Calculated properties

According to DFT (r2SCAN), Ta₅Pt(1 1 0) surface (C2/m, #12) (slab thickness = 12.7 Å) has an average nearest-neighbour interatomic distance of 2.715 Å, a separation of the film's two opposite outermost atomic planes of 11.25 Å and a shortest nearest-neighbor distance of 2.603 Å.

At the r2SCAN+rVV10 level, Ga4B2N4AsP (Cm) (remark: doubtful) shows a hole conductivity effective mass (directional harmonic mean) of 0.313 m₀.

At the hybrid DFT (HSE06) level, BaZnGe (Cmcm, #63) shows a density of states N(E) averaged over approximately EF ± 0.4 eV of 0.194 states/eV per atom.

At the DFT-PBEsol level, HfMn4As2 (P42/mnm) (remark: doubtful) shows a total magnetic moment per atom of 0.07 Bohr magnetons per atom.

At the r2SCAN+rVV10 level, Ba₆Ni₂SiO₇ (P1, #1) (far configuration) shows a cell spin magnetic moment of 6 Bohr magnetons and a largest local magnetic moment (spin contribution) of 1.405 Bohr magnetons.

At the DFT-PBEsol level, the (110) surface of MoPt2Cu (P4/mmm) (3.9 Å film) shows an E_surf of 2.53 J/m^2.

At the r2SCAN+SOC level, Ti₅Te₄(1 1 0) surface (I4/m, #87) (slab thickness = 14.3 Å) (remark: doubtful: it includes the strain energy of another functional's geometry) shows an E_surf of 0.40 J/m^2.

At the hybrid DFT (HSE06) level, nitrogen substituting for sulfur (NS) in RbTlS (P3m1, #156) (site fraction 1/9) shows a computed largest energy gap near the Fermi level of 1.246 eV, a computed HOMO-LUMO gap of 1.246 eV, a cell spin magnetic moment of 1 Bohr magnetons and a largest local magnetic moment (spin contribution) of 0.816 Bohr magnetons.

At the hybrid DFT (HSE06) level, LuScV₂O₈ (I4̄, #82) (remark: doubtful) shows an electron effective mass of 2.10 m₀.

According to MACE-MPA-0 (machine-learned potential), Ba₂InGa₃O₈ (R3̄m, #166) has a highest zone-center phonon frequency of the computed cell of 616.3 cm^-1.

At the DFT (r2SCAN) level, Ni4In2SnBi5 (P-42m) shows a density of states N(E) averaged over approximately EF ± 0.4 eV of 0.521 states/eV per atom and an E_mix (ref. Ni₂InSn₃ and Ni₂InBi₃, both P42/mcm) of 22.45 meV atom⁻¹.

According to hybrid DFT (HSE06), a neutral copper monovacancy (VCu) in La₂CuAl₃ (P6₃/mmc, #194) (supercell of 36 atoms) has a density of states N(E) averaged over approximately EF ± 0.4 eV of 0.457 states/eV per atom.

According to hybrid DFT (HSE06), a neutral aluminum monovacancy (VAl) (site 3 of 3) in Zr₂CoAl₈ (P4/mmm, #123) (supercell of 33 atoms) has a density of states N(E) averaged over approximately EF ± 0.4 eV of 0.286 states/eV per atom.

At the PET-OMat-S (machine-learned potential) level, CaYAgAl(1 1 0) surface (F4̄3m, #216) (slab thickness = 12.8 Å) shows an E_surf of 0.77 J/m^2.

At the DFT-PBEsol level, Ti3Mn5In (Imm2) shows an average bond length from Mn to its 12 closest atoms of 2.641 Å.

At the DFT (r2SCAN) level, orthorhombic MnAl₆ shows a unit-cell edge length a of 7.477 Å, a cell length b of 6.402 Å and a c-axis lattice parameter of 8.741 Å. Measurements on MnAl6 (Cmcm) find a = 7.552, b = 6.498, c = 8.87 Å (on the paper's own axes).

According to r2SCAN+D3(BJ)-ATM+SOC, Sc₅GeTe₄(1 0 0) surface (I4/m, #87) (slab thickness = 9.1 Å) has a work function φ of 3.26 eV.

According to DFT (r2SCAN), MnPd₂Sn(1 1 0) surface (Fm3̄m, #225) (slab thickness = 6.7 Å) has a total magnetic moment per atom of 1.17 Bohr magnetons per atom.

At the DFT (r2SCAN) level, iodine substituting for selenium (ISe) (next to 6 Ge) in Sn₂Ge₅Se₂Te₅ (Cm, #8) (site fraction 1/6) shows a substitution energy of 0.93 eV.

At the DFT-PBEsol level, AgHg₃BiO₆ (R3̄c, #167) shows a highest zone-center phonon frequency of the computed cell of 595.1 cm^-1.

According to AM05, Bi substituting for Se in Ag2HgGeS2Se2 (Fmm2) (1 in 8) has a computed HOMO-LUMO gap of 0.000 eV.

At the SevenNet-l3i5 (machine-learned potential) level, bismuth substituting for tantalum (BiTa) in wolframite-type gallium tantalate (P2/c, #13) (site fraction 1/8) shows a substitution energy of 7.71 eV.

According to r2SCAN+rVV10, a neutral titanium-on-iron antisite (TiFe) in TiFe₄Zn (F4̄3m, #216) (relative to the pure elements, supercell of 24 atoms) (remark: doubtful) has a defect formation enthalpy ΔHf of 0.23 eV.

At the DFT (r2SCAN) level, yttrium substituting for barium (YBa) (site 1 of 2) in Ba₃ScIr₂O₉ (P3̄m1, #164) (site fraction 1/6) (remark: doubtful: the result may have an error that comes from the set-up or the analysis) shows a doped-site bond distance d_avg, averaged over the 12 nearest neighbours of 2.786 Å.

At the DFT-PBEsol level, Au₄Ag₅In(1 0 0) surface (C2/m, #12) (slab thickness = 7.2 Å) (remark: doubtful) shows a density of states N(E) averaged over approximately EF ± 0.2 eV of 0.230 states/eV per atom.

According to DFT (r2SCAN), Cu₂ZnSiS₃Se (Ama2, #40) has a computed energy gap of 1.31 eV.

According to DD-RSH-CAM, vanadium substituting for germanium in half-Heusler TiPtGe (25% V substitution) has a largest local magnetic moment (spin contribution) of 2.242 Bohr magnetons.

According to v2-sregTM, lead substituting for bismuth (PbBi) in KBiO₂ (C2/c, #15) (site fraction 1/8) has a cell spin magnetic moment of 1.018 Bohr magnetons and a largest local magnetic moment (spin contribution) of 0.160 Bohr magnetons.

At the DFT-PBEsol level, TiRh₆Al₅(0 1 0) surface (Cmmm, #65) (slab thickness = 12.6 Å) shows an E_surf of 1.88 J/m^2.

At the hybrid DFT (HSE06) level, Y₆AuAg₅(0 0 1) surface (P2/m, #10) (slab thickness = 15.2 Å) shows a density of states N(E) averaged over approximately EF ± 0.2 eV of 0.639 states/eV per atom.

According to PET-OMat-S (machine-learned potential), Sc₂ZnN (Cmcm, #63) has a formation energy per atom of -1.13 eV per atom.

At the r2SCAN+rVV10 level, a sheet of TlCuS (P4/nmm) (2 layers) shows a VBM depth below vacuum of 3.22 eV.